{"compound": "Ge1 O1", "space_group": "P4/nmm", "system": "P = 0.5 GPa", "method": "r2SCAN+rVV10", "remark": "without LO-TO splitting", "top zone-centre optical mode [cm^-1]": 522}
{"compound": "Al4 Co1 Cu1 Ni2", "space_group": "Pmmm", "method": "LDA", "D(E) averaged from about 0.2 eV below to about 0.2 eV above EF [states/eV per atom]": 0.461}
{"compound": "Cd5S3SeTe", "space_group": "Imm2", "method": "PBE", "lattice constant a [Å]": 4.339, "length of lattice vector b [Å]": 4.340, "unit-cell edge length c [Å]": 30.47, "density [g/cm³]": 5.006, "⟨dNN⟩ [Å]": 2.623, "shortest S nearest-neighbour distance [Å]": 2.588}
{"compound": "Ga4Te2SeS", "space_group": "P3m1", "method": "PET-MAD-S 1.6+D3(BJ) (machine-learned potential)", "Hill-averaged shear modulus GH [GPa]": 19.13, "Young's modulus E in the Hill approximation [GPa]": 47.31, "C11 [GPa]": 86.56, "C12 [GPa]": 22.60, "C13 [GPa]": 10.26, "C33 [GPa]": 36.97}
{"compound": "Mg1 O2 Zn1", "space_group": "P3m1", "system": "P = 16 GPa", "lab value": "Mg1 O2 Zn1 (alloy, P63mc): band gap = 4.5 eV (film)", "method": "HSE06@PBE", "calculated direct gap Eg,dir [eV]": 4.240}
{"compound": "B1 Cr1 Fe1", "space_group": "Fmmm", "method": "PET-OMat-S (machine-learned potential)", "bulk elastic modulus [GPa]": 223}
{"compound": "As2 Ga3 P1", "space_group": "P63mc", "method": "RPBE", "calculated direct gap Eg,dir [eV]": 0.944}
{"compound": "Ag3 Li3 Sn2", "space_group": "R3m", "system": "+0.5% uniaxial deformation along [1-100]", "method": "PBE", "D(E) averaged from about 0.2 eV below to about 0.2 eV above EF [states/eV per atom]": 0.260, "E_strain [meV atom⁻¹]": -0.121, "σ (uniaxial, tension positive) [GPa]": -0.143}
{"compound": "Ge4SnC3", "space_group": "P3m1", "method": "PBE", "average volume per atom [Å³ per atom]": 16.2}
{"compound": "Ti2W3", "space_group": "Fmmm", "method": "r2SCAN", "lattice constant a [Å]": 3.173, "length of lattice vector b [Å]": 4.511, "unit-cell edge length c [Å]": 22.34, "density [g/cm³]": 13.45, "⟨dNN⟩ [Å]": 2.727, "shortest W nearest-neighbour distance [Å]": 2.708}
{"compound": "Ca2 O1 S1", "space_group": "P-4m2", "method": "GLLB-SC", "calculated VBM–CBM gap [eV]": 4.86}
{"compound": "O8 Rb3 Ta1", "space_group": "I-42m", "lab value": "volume = 16.76 Å³/atom (diffraction)", "method": "PET-OMat-S (machine-learned potential)", "average volume per atom [Å³ per atom]": 17.6}
{"compound": "La4 O12 Ti3", "space_group": "R-3", "system": "(0001) in-plane biaxial strain of -0.75%", "method": "PBEsol", "E_strain [meV atom⁻¹]": 1.601, "mean in-plane stress (negative in compression) [GPa]": -2.608}
{"compound": "fcc Au", "method": "WC+SOC", "Fermi-level density of states [states/eV per atom]": 0.312, "avg. Fermi velocity vF [10⁵ m/s]": 12.59}
{"compound": "cubic LaAlO3", "system": "+3% uniaxial deformation along [110]", "method": "PBE", "electron effective mass [m0]": 0.56}
{"compound": "Co", "space_group": "Fm-3m", "system": "spins ferromagnetic", "lab value": "Co (Fm-3m): volume = 11.13 Å³/atom (291 K, diffraction)", "method": "PBEsol", "average volume per atom [Å³ per atom]": 10.4}
{"compound": "Mo6 S8 Sn1", "space_group": "R-3", "lab value": "a = 9.19, c = 11.34 Å", "method": "PBEsol", "lattice constant a [Å]": 9.059, "unit-cell edge length c [Å]": 11.33, "density [g/cm³]": 5.882, "⟨dNN⟩ [Å]": 2.416, "shortest Mo nearest-neighbour distance [Å]": 2.377, "d_max from Mo to its first coordination shell [Å]": 2.751}
{"compound": "Mo1 O6 W1", "space_group": "Pmm2", "system": "[010], [100] shear strain component = +1.12%", "method": "PBEsol", "E_strain [meV atom⁻¹]": 0.381, "shear stress [GPa]": 0.774}
{"compound": "C1 N1 Nb2", "space_group": "P4/mmm", "method": "PBEsol", "D(E) averaged from about 0.2 eV below to about 0.2 eV above EF [states/eV per atom]": 0.429, "avg. Fermi velocity vF [10⁵ m/s]": 7.977}
{"compound": "MnP-type WP", "system": "+1% uniaxial deformation along [100]", "method": "LDA", "D(E) averaged from about 0.2 eV below to about 0.2 eV above EF [states/eV per atom]": 0.437}
{"compound": "S5 Se1 Sn3", "space_group": "P3m1", "method": "PET-OMAD-S+D3(BJ) (machine-learned potential)", "remark": "without LO-TO splitting", "top zone-centre optical mode [cm^-1]": 348}
{"compound": "CuBr-IV", "space_group": "P4/nmm", "system": "+0.75% biaxial strain in the (001) plane", "lab value": "unstrained CuBr (F-43m): highest zone-centre phonon = 138 cm⁻¹ (single crystal, 80 K, Raman)", "method": "PBE+D3(BJ)", "remark": "doubtful: the cell may not be fully relaxed; without LO-TO splitting", "top zone-centre optical mode [cm^-1]": 169}
{"compound": "Al3 As2 P1", "space_group": "Imm2", "system": "+1% uniaxial deformation along [010]", "method": "PBEsol", "lattice constant a [Å]": 3.965, "length of lattice vector b [Å]": 12.01, "unit-cell edge length c [Å]": 5.572, "density [g/cm³]": 3.276, "⟨dNN⟩ [Å]": 2.404, "shortest Al nearest-neighbour distance [Å]": 2.379}
{"compound": "In3Ga2P2As3", "space_group": "R3m", "system": "-0.5% biaxial strain in the (0001) plane", "method": "WC", "E_strain [meV atom⁻¹]": 0.557, "mean in-plane stress (negative in compression) [GPa]": -0.682}
{"compound": "wurtzite GaN", "space_group": "P63mc", "lab value": "C44 = 101 GPa (wurtzite), Poisson's ratio = 0.183 (298 K), microindentation hardness = 12 GPa (300 K), longitudinal speed of sound = 7.8 km/s (from the single-crystal elastic constants), transverse speed of sound = 4.44 km/s (from the single-crystal elastic constants), Debye temperature = 600 K (298 K)", "method": "PET-MAD-S 1.6 (machine-learned potential)", "C44 [GPa]": 93.92, "Poisson's ratio (Hill)": 0.257, "empirical-model Hv [GPa]": 16.55, "polycrystalline P-wave velocity [km/s]": 7.401, "aggregate shear-wave velocity VS [km/s]": 4.234, "Debye temperature from elastic constants [K]": 622.8}
{"compound": "Mo1 Se1 Te1", "space_group": "P-3m1", "system": "ε_biax = -3.6% in the (0001) plane, all other strains zero", "method": "PBE+D3(BJ)", "⟨dNN⟩ [Å]": 2.573, "shortest Mo nearest-neighbour distance [Å]": 2.513, "d_max from Mo to its first coordination shell [Å]": 2.691}
{"compound": "Al1 N3 Sc2", "space_group": "C2/m", "method": "PBE", "formation energy from the elements [eV per atom]": -1.57}
{"compound": "S1 Se2 Te1 Zn4", "space_group": "Pmm2", "system": "+1% uniaxial deformation along [100]", "method": "vdW-DF-cx", "calculated direct gap Eg,dir [eV]": 1.195}
{"compound": "Ca1 Sn1", "space_group": "Cmcm", "system": "+2% uniaxial deformation along [001]", "method": "WC", "remark": "doubtful", "avg. Fermi velocity vF [10⁵ m/s]": 4.148}
{"compound": "chalcopyrite MgSiN2", "space_group": "I-42d", "lab value": "MgSiN2 (Pna21): shear modulus = 113 GPa (powder), Young's modulus = 281 GPa (ceramic)", "method": "SevenNet-l3i5 (machine-learned potential)", "Hill-averaged shear modulus GH [GPa]": 97.91, "Young's modulus E in the Hill approximation [GPa]": 247.9, "C11 [GPa]": 293.2, "C12 [GPa]": 104.2, "C13 [GPa]": 149.7, "C33 [GPa]": 204.2}
{"compound": "VO", "space_group": "R-3m", "method": "PBE+U", "total magnetic moment per atom [μ_B/atom]": 0.00}
{"compound": "Mo2 W1", "space_group": "Fmmm", "system": "[100], [001] shear strain component = +3.6%", "method": "TPSS", "calculated VBM–CBM gap [eV]": 0.00}